{"formula": "Sr3Zr3In2N2", "sg": "P-4m2", "case": "-2.4% biaxial strain in the (001) plane", "xc": "PBEsol", "strain normal to the (001) plane [%]": 1.569}
{"formula": "CaFe2S4", "sg": "I4_1/amd", "xc": "PBE", "lattice constant a [Å]": 6.805, "lattice constant c [Å]": 11.19, "density [g/cm³]": 3.590, "mean distance to the nearest neighbour [Å]": 2.379, "shortest distance from S to its first shell of neighbours [Å]": 2.339, "longest distance from S to its first shell of neighbours [Å]": 2.355}
{"formula": "ordered InAs0.5Sb0.5", "sg": "P-4m2", "case": "P = 3 GPa", "xc": "rSCAN", "volume [Å³ per atom]": 30.1}
{"formula": "MgCdCo4O6", "sg": "Cm", "xc": "PBE", "remark": "not the ground state", "density of states within about 0.4 eV of the Fermi level [states/eV per atom]": 0.392, "spin polarisation near the Fermi level [%]": -88.45, "largest spin moment on one atom [μB]": 2.532}
{"formula": "hcp Al", "sg": "P63/mmc", "case": "+1% biaxial strain in the (0001) plane", "xc": "PBEsol", "density of states within about 0.2 eV of the Fermi level [states/eV per atom]": 0.425, "mean Fermi velocity [10⁵ m/s]": 14.72}
{"formula": "GaSe (gallium selenide)", "case": "2D sheet, under an in-plane biaxial strain of +0.75%", "xc": "vdW-DF2", "energy relative to the unstrained cell [meV/atom]": 0.812, "mean in-plane stress, positive in tension [N/m]": 0.535}
{"formula": "Cu2FeSnSe4", "sg": "I-42m", "case": "+1.5% biaxial strain in the (001) plane", "xc": "HSE03", "net moment [μB per atom]": 0.00}
{"formula": "rocksalt scandium nitride", "case": "(001) in-plane biaxial strain of +2.4%", "xc": "PET-MAD-S 1.6 (machine-learned potential)", "lowest optical phonon at the zone centre (negative if imaginary) [cm⁻¹]": 293.4}
{"formula": "BiSb3Se2Te4", "case": "2D sheet", "xc": "GLLB-SC", "calculated smallest direct gap [eV]": 1.512}
{"formula": "CsAsI4", "sg": "Cmmm", "xc": "PBEsol", "remark": "doubtful", "mean electron mass [electron masses]": 0.44}
{"formula": "baddeleyite (zirconia)", "case": "(001) in-plane biaxial strain of -1.5%", "xc": "MACE-MPA-0 (machine-learned potential)", "volume [Å³ per atom]": 12.1, "experiment": "unstrained ZrO2 (P21/c): volume = 11.74 Å³/atom (diffraction)"}
{"formula": "Al3GaP4", "sg": "P-43m", "case": "-1.5% uniaxial strain along [001]", "xc": "HSE06@PBE", "calculated band gap [eV]": 2.16}
{"formula": "PdPt3Ni4Si8", "sg": "Pm", "xc": "PBEsol", "volume [Å³ per atom]": 13.4}
{"formula": "ordered WSe0.5Te1.5", "case": "2D sheet, +1.5% in-plane uniaxial strain perpendicular to the shortest lattice vector", "xc": "HSE06@PBE", "calculated band gap [eV]": 1.60}
{"formula": "Cd2PI", "sg": "P3m1", "xc": "rev-vdW-DF2", "density [g/cm³]": 4.963, "mean distance to the nearest neighbour [Å]": 2.623, "lattice constant a [Å]": 4.396, "lattice constant c [Å]": 7.652, "mean distance from the Cd site to its first shell of neighbours [Å]": 2.524}
{"formula": "Mg3PCl3", "sg": "Pm-3m", "xc": "PBEsol", "remark": "without LO-TO splitting", "top optical phonon [cm⁻¹]": 337}
{"formula": "ordered Hf0.5Zr0.5O2", "sg": "Pc", "case": "(100) in-plane biaxial strain of +1%", "xc": "rev-vdW-DF2", "calculated band gap [eV]": 4.03}
{"formula": "ZrSnO4", "sg": "C2", "xc": "PBEsol", "volume [Å³ per atom]": 25.2}
{"formula": "LiBiO3 (lithium bismuthate)", "sg": "R-3c", "xc": "PBEsol", "bulk modulus [GPa]": 116}
{"formula": "SbNbTe4", "sg": "P-6m2", "case": "-1.2% uniaxial strain along [1-100]", "xc": "r2SCAN", "density of states within about 0.2 eV of the Fermi level [states/eV per atom]": 0.828}
{"formula": "Sr2CaF6", "sg": "Immm", "case": "+3.6% biaxial strain in the (001) plane, other dimensions held", "xc": "r2SCAN0", "calculated band gap [eV]": 9.86}
{"formula": "CdSnMgO3", "sg": "Pmm2", "case": "P = 12 GPa", "xc": "r2SCAN", "volume [Å³ per atom]": 12.2}
{"formula": "ordered Sn0.2Ge0.2Si0.6", "sg": "R3m", "case": "(0001) in-plane biaxial strain of +2%", "xc": "PBEsol", "strain normal to the (0001) plane [%]": -0.839}
{"formula": "PbCaZrSnO6", "sg": "F-43m", "xc": "PBE", "density [g/cm³]": 6.534, "mean distance to the nearest neighbour [Å]": 2.230, "lattice constant a [Å]": 8.254, "mean distance from the Sn site to its 6 nearest neighbours [Å]": 2.055}